## stannite Cu2CdGeTe4, +1.6% uniaxial strain along [001]
GW (G0W0 from HSE06) results
calculated minimum direct energy gap: 0.633 eV

## S1 Se5 Te2 W4 (space group P1, No. 1)
TASK results
calculated minimum direct energy gap: 1.534 eV

## As3 Ga7 P2 Sb2 (space group R3m, No. 160)
HSE results
calculated minimum direct energy gap: 0.343 eV
directional harmonic mean hole mass ⟨1/mh*⟩⁻¹: 0.157 m₀

## chalcopyrite CuGaTe2 (space group I-42d, No. 122)
RS-DDH results
calculated minimum direct energy gap: 1.035 eV
measured: band gap 1.18 eV (chalcopyrite)

## Mg1 O4 Sc2 (space group Cmcm, No. 63)
HSE results
calculated minimum direct energy gap: 4.900 eV

## Al2 As1 Ga1 N2 (space group Cm, No. 8)
HSE results
remark: doubtful
calculated minimum direct energy gap: 0.218 eV

## Al1 B1 N2 (space group P-4m2, No. 115), -0.75% biaxial strain in the (110) plane
DD-r2SCANH results
calculated minimum direct energy gap: 5.120 eV

## LuLiO2 (space group P63/mmc)
WC results
calculated minimum direct energy gap: 2.755 eV

## Au1 Co1 S2 (space group P63/mmc, No. 194)
TPSSh results
calculated minimum direct energy gap: 1.779 eV

## Ca1 O6 Sn1 Y2 (space group R3, No. 146), +4.5% biaxial strain in the (10-10) plane
optB86b-vdW results
calculated minimum direct energy gap: 3.430 eV

## BeZnTe2 (space group P-4m2), -0.75% uniaxial strain along [001]
HSE results
calculated minimum direct energy gap: 2.814 eV

## HgCdSe2 (space group Pmc21)
r2SCAN0 results
calculated minimum direct energy gap: 1.515 eV

## PdPtSn2S8 (space group P-1), +3.6% biaxial strain in the (100) plane, other dimensions held
HSE06+D3(BJ) results
calculated minimum direct energy gap: 1.545 eV
strain energy per atom: 32.52 meV atom⁻¹
avg. in-plane stress (+ = tension): 6.872 GPa

## Al1 As3 B1 Ga1 (space group P3m1, No. 156), at 7.5 GPa
TM results
remark: doubtful: the cell isn't fully relaxed
calculated minimum direct energy gap: 0.592 eV

## Al1 Ga1 Mg1 O4 (space group Imma, No. 74)
HSE results
calculated minimum direct energy gap: 5.309 eV

## K2La2SSe3 (space group P3m1)
DD-r2SCANH results
calculated minimum direct energy gap: 4.172 eV

## Cd1 Sn1 Te2 (space group P3m1, No. 156)
PBE0-1/3 results
calculated minimum direct energy gap: 1.354 eV

## α-WO3 (space group P4/nmm, No. 129)
GW (G0W0 from PBE) results
calculated minimum direct energy gap: 1.589 eV
measured: WO3 (P21/c): smallest direct gap 3.5 eV (direct optical gap, photoelectrochemical)

## Ca3 Cu2 P4 Zn2 (space group P-3m1, No. 164), -3% uniaxial strain along [0001]
WC results
remark: doubtful: the gap is so narrow that the bands may be crossed or inverted
calculated minimum direct energy gap: 0.121 eV

## K2NaInBr4 (space group P2/m)
TPSSh results
calculated minimum direct energy gap: 3.845 eV

## Cu1 Rb1 Te1 (space group P63/mmc, No. 194)
BEEF-vdW results
calculated minimum direct energy gap: 0.499 eV

## F6 Zn1 Zr1 (space group R-3, No. 148)
HSE results
calculated minimum direct energy gap: 8.777 eV

## Cd5 Pb1 Te6 (space group R3, No. 146)
r²SCAN results
calculated minimum direct energy gap: 1.378 eV

## Li2Ga2STe3 (space group C2)
HSE results
calculated minimum direct energy gap: 2.741 eV
directional harmonic mean hole mass ⟨1/mh*⟩⁻¹: 0.430 m₀

## Rb2SeCl4IBr (space group I4mm), +2.25% shear strain between [100] and [001]
r²SCAN results
calculated minimum direct energy gap: 2.278 eV

## 4H-ZnS (space group P63mc), -1.2% uniaxial strain along [11-20]
B1WC results
calculated minimum direct energy gap: 3.217 eV
measured: unstrained ZnS (4H, P63mc): band gap 3.85 eV

## ordered Al1.5Ga0.5O3 (space group Pc, No. 7)
HISS results
calculated minimum direct energy gap: 7.593 eV
measured: Al1.5Ga0.5O3 (alloy, R-3c): band gap 7.88 eV (film, XPS energy-loss onset)

## KHSe (space group R3m)
HSE03 results
calculated minimum direct energy gap: 3.466 eV
directional harmonic mean hole mass ⟨1/mh*⟩⁻¹: 0.934 m₀
G_VRH: 4.91 GPa
E_Hill: 13.07 GPa
elastic stiffness constant C11: 22.16 GPa
elastic stiffness constant C12: 13.29 GPa

## C7 Si4 Ti3 (space group R3m, No. 160), +2% biaxial strain in the (10-10) plane
r2SCAN+D3(BJ) results
calculated minimum direct energy gap: 1.416 eV

## w-BN
HSE results
calculated minimum direct energy gap: 9.963 eV
measured: BN (hexagonal (layered), P63/mmc): smallest direct gap 6.42 eV (film, 300 K, photocurrent excitation spectroscopy)

## Cd1 O2 Rb2 (space group Ibam, No. 72)
r2SCANh results
calculated minimum direct energy gap: 2.556 eV

## half-Heusler ZrPtSn, -3% uniaxial strain along [001]
DSH results
calculated minimum direct energy gap: 1.665 eV